Computed values

GW (G0W0 from HSE06) predicts that In3Al2P3Sb2 (Imm2) (-0.5% uniaxial strain along [100]) has a computed minimum direct energy gap of 1.363 eV.

r2SCAN+rVV10 predicts that AlInS2 (I-42d, No. 122) has a computed minimum direct energy gap of 2.057 eV.

r2SCAN+D3(BJ) gives orthorhombic silicon disulfide (uniaxial [001] strain of +2%) a computed minimum direct energy gap of 3.486 eV.

GW (G0W0 from r2SCAN) gives Hg3MgS4 (R3m, No. 160) (+1.6% (0001) biaxial strain) a computed minimum direct energy gap of 0.693 eV.

r2SCAN+D4 predicts that C18H10Se2 (P2_1/c, No. 14) has a computed minimum direct energy gap of 2.353 eV.

PBE0@PBE predicts that CaCd2P2 (P-3m1) has a computed minimum direct energy gap of 2.338 eV. Measurements on it find a band gap of 1.58 eV (powder, photoluminescence).

HSE06 gives Bi2Se2S (R3m, No. 160) a computed minimum direct energy gap of 0.958 eV and a hole effective mass m_h* harmonically averaged over directions of 0.284 m_0.

DD-RSH-CAM gives C5H8NO3PTe (P2_1/c, No. 14) a computed minimum direct energy gap of 4.405 eV.

rev-vdW-DF2 gives AgSnGaF6 (P3) (+1.5% biaxial strain in the (0001) plane, other dimensions held) a computed minimum direct energy gap of 3.629 eV.

HSE06+D3 predicts that tungsten diselenide (P-6m2, No. 187) (under an applied pressure of 4 GPa) has a computed minimum direct energy gap of 2.301 eV and a hole effective mass m_h* harmonically averaged over directions of 0.933 m_0. When WSe2 (1H monolayer, P63/mmc) is measured, the hole mass is 0.4 m_e (monolayer, doped, scanning SET compressibility). When WSe2 (2H, P63/mmc) at ambient pressure is measured, the smallest direct gap is 1.71 eV (77 K, A exciton transition energy, exciton binding not added).

QSGW predicts that SbSeBr (P63mc) has a computed minimum direct energy gap of 1.909 eV.

PBEsol+SOC predicts that RhLiCs2F6 (P-3m1, No. 164) has a computed minimum direct energy gap of 2.149 eV.